DFT results

| formula | symmetry | system | method | result | experiment |
|---|---|---|---|---|---|
| tetragonal WSi2 | I4/mmm | - | DFT-PBE | cell length a 3.231 Å; lattice parameter c 7.878 Å; calculated density 9.691 g/cm³; mean nearest-neighbour distance 2.616 Å; shortest W nearest-neighbour distance 2.631 Å; longest W–neighbour distance in the first coordination sphere 2.634 Å | a = 3.2, c = 7.81 Å (C11b), density 9.75 g/cm³ (MoSi2 type (C11b), X-ray density) |
| BiVO₄ | P4̄m2, No. 115 | at the lattice parameters of BiTaO₄ | DFT-PBE | mean density of states in a window of roughly ±0.2 eV centred on EF 0.499 states/eV per atom; DOS spin polarization near EF 45.52 %; maximum local spin moment 0.460 μB | - |
| monoclinic ZrMo₂O₈ | C2/c, No. 15 | +3% biaxial (010) strain at constant perpendicular cell length | vdW-DF-cx | calculated bandgap energy 2.64 eV | - |
| Ba₂NbTiO₆ | P4/mmm, No. 123 | -2% isotropic strain within the (110) plane | DFT-PBEsol | atomic volume 12.8 A^3/atom | - |
| FePd2 | P-3m1 | - | PET-OMat-S (machine-learned potential) | atomic volume 14.4 A^3/atom | - |
| La₂PbSnO₆ | P4/mmm, No. 123 | - | MACE-MPA-0 (machine-learned potential) | atomic volume 15.6 A^3/atom | - |
| alpha-LiAlO2 | R-3m | +2.4% uniaxial strain along [1-100], other dimensions held | DFT-PBE | lowest optical-branch frequency at the BZ center (negative for an imaginary mode) 205.7 cm-1 | - |
| BaSnHf2O6 | P4/mmm | - | HSE06@PBE | calculated minimum direct energy gap 4.321 eV | - |
| ordered Cd₀.₅Zn₀.₅O | R3m, No. 160 | +3.38% [112̄0]/[0001] shear strain | DFT-PBEsol | elastic strain energy 0.853 meV per atom; shear stress τ 0.583 GPa | - |
| Cd2SeTe | Cm | +1% biaxial strain in the (001) plane | PBEsol+D3(BJ) | calculated minimum direct energy gap 0.311 eV | - |
| NdAlGe | I4₁md, No. 109 | +2.4% biaxial (001) strain at constant perpendicular cell length | DFT (LDA) | mean density of states in a window of roughly ±0.2 eV centred on EF 4.200 states/eV per atom; DOS spin polarization near EF 92.44 %; maximum local spin moment 3.111 μB; elastic strain energy 12.07 meV per atom; average in-plane stress (tensile positive) 3.403 GPa | unstrained NdAlGe (noncentrosymmetric tetragonal I4_1md, I41md): ordered moment 3 μB (single crystal, for Nd, 1.5 K, neutron diffraction refinement) |
| TiSiC2 | P3m1 | - | DFT (LDA) | lowest optical-branch frequency at the BZ center (negative for an imaginary mode) 204.4 cm-1 | - |
| ordered Hf₀.₇₅Ti₀.₂₅O₂ | P4̄3m, No. 215 | - | GW (G₀W₀@PBE) | calculated minimum direct energy gap 5.540 eV | - |
| Ca₃Ru₂NiO₉ | Cmcm, No. 63 | - | PBE+U | cell length a 5.597 Å; lattice parameter b 9.399 Å; lattice parameter c 13.72 Å | - |
| CuO | Fm3̄m, No. 225 | - | DFT (r2SCAN) | atomic volume 9.2 A^3/atom | CuO (C2/c): volume 10.13 Å³/atom (diffraction) |
| NaCl | - | - | GLLB-SC | calculated bandgap energy 9.55 eV | band gap 8.8 eV (single crystal, approximate, from Wannier-Mott exciton series limit) |